{"compound": "ordered Ga0.8Al0.2P", "space_group": "No. 160", "method": "r²SCAN", "lattice parameter a [Å]": 3.857, "lattice parameter c [Å]": 47.22, "crystal density [g/cm^3]": 3.773, "mean nearest-neighbour (NN) spacing [Å]": 2.360, "shortest nearest-neighbor distance [Å]": 2.358}
{"compound": "Ag2O3", "space_group": "Fdd2", "method": "r²SCAN", "lattice parameter a [Å]": 10.49, "b-axis length [Å]": 12.90, "lattice parameter c [Å]": 3.695, "crystal density [g/cm^3]": 7.002, "mean nearest-neighbour (NN) spacing [Å]": 1.982, "shortest nearest-neighbor distance [Å]": 1.959, "experiment": "a = 10.49, b = 12.869, c = 3.664 Å (diffraction, on the paper's own axes), density = 7.084 g/cm³"}
{"compound": "rock-salt scandium monosulfide", "space_group": "No. 225", "system": "S-site B, dopant: B, 6.25%", "method": "r²SCAN", "lattice parameter a [Å]": 5.200, "average bond length at the dopant site (6 nearest neighbors) [Å]": 2.397, "ΔV_atom/V_atom [%]": -0.482}
{"compound": "AgPS", "space_group": "No. 62", "method": "HSE06", "lattice parameter a [Å]": 12.02, "b-axis length [Å]": 3.546, "lattice parameter c [Å]": 5.916, "crystal density [g/cm^3]": 4.503, "mean nearest-neighbour (NN) spacing [Å]": 2.192, "shortest nearest-neighbor distance [Å]": 2.066}
{"compound": "strontium monofluorophosphate (SrPO3F)", "space_group": "No. 14", "method": "r²SCAN", "lattice parameter a [Å]": 6.706, "b-axis length [Å]": 7.117, "lattice parameter c [Å]": 8.724, "experiment": "a = 6.717, b = 7.118, c = 8.67 Å (293 K, powder X-ray diffraction, on the paper's own axes)"}
{"compound": "AgInSn", "space_group": "No. 216", "method": "r²SCAN", "lattice parameter a [Å]": 6.671, "crystal density [g/cm^3]": 7.637, "mean nearest-neighbour (NN) spacing [Å]": 2.889, "mean bond length at the Ag site for 8-fold coordination [Å]": 2.889}
{"compound": "KGaH", "space_group": "No. 12", "method": "r²SCAN", "lattice parameter a [Å]": 8.093, "b-axis length [Å]": 4.696, "lattice parameter c [Å]": 7.333}
{"compound": "FeCo6Pd2", "space_group": "No. 12", "method": "r²SCAN", "lattice parameter a [Å]": 13.30, "b-axis length [Å]": 2.586, "lattice parameter c [Å]": 7.646, "crystal density [g/cm^3]": 9.582, "mean nearest-neighbour (NN) spacing [Å]": 2.458, "β (conventional cell) [degrees]": 124.9}
{"compound": "L12 NbRu3", "system": "Nb-site Rh, sublattice concentration 1/8", "method": "PBEsol", "lattice parameter a [Å]": 3.843, "average bond length at the dopant site (12 nearest neighbors) [Å]": 2.670, "ΔV_atom/V_atom [%]": -0.676}
{"compound": "GeSi2", "space_group": "No. 194", "method": "r²SCAN", "lattice parameter a [Å]": 3.880, "lattice parameter c [Å]": 19.25}
{"compound": "Zr2TaMoC4", "space_group": "No. 1", "system": "Ta-site Sc, sublattice concentration 1/4", "method": "r²SCAN", "lattice parameter a [Å]": 3.222, "b-axis length [Å]": 5.575, "lattice parameter c [Å]": 5.586, "average bond length at the dopant site (6 nearest neighbors) [Å]": 2.306, "ΔV_atom/V_atom [%]": 0.542}
{"compound": "Ga4Al2N3AsP2", "space_group": "No. 146", "method": "r²SCAN", "lattice parameter a [Å]": 6.072, "lattice parameter c [Å]": 17.61, "crystal density [g/cm^3]": 4.535, "mean nearest-neighbour (NN) spacing [Å]": 2.074, "mean nearest-neighbour (NN) separation for gallium [Å]": 2.021}
{"compound": "CrRu2", "space_group": "Pnma", "method": "PBEsol", "lattice parameter a [Å]": 5.144, "b-axis length [Å]": 4.007, "lattice parameter c [Å]": 7.465, "crystal density [g/cm^3]": 10.97, "mean nearest-neighbour (NN) spacing [Å]": 2.463, "shortest nearest-neighbor distance [Å]": 2.436}
{"compound": "Zr3NiO", "space_group": "Cmcm", "system": "Si substituting for Ni, 1 in 6", "method": "r²SCAN", "lattice parameter a [Å]": 3.381, "b-axis length [Å]": 10.97, "lattice parameter c [Å]": 8.706, "average bond length at the dopant site (6 nearest neighbors) [Å]": 2.707, "ΔV_atom/V_atom [%]": 0.698}
{"compound": "Pt2Bi3Te", "space_group": "No. 147", "system": "Bi-site Sb, sublattice concentration 1/18", "method": "r²SCAN", "lattice parameter a [Å]": 8.145, "lattice parameter c [Å]": 5.621, "average bond length at the dopant site (3 nearest neighbors) [Å]": 2.692, "ΔV_atom/V_atom [%]": -0.459}
{"compound": "Ge2SbAsF10", "space_group": "P1", "method": "r²SCAN+rVV10", "remark": "doubtful: two programs disagree under rev-vdW-DF2", "lattice parameter a [Å]": 5.515}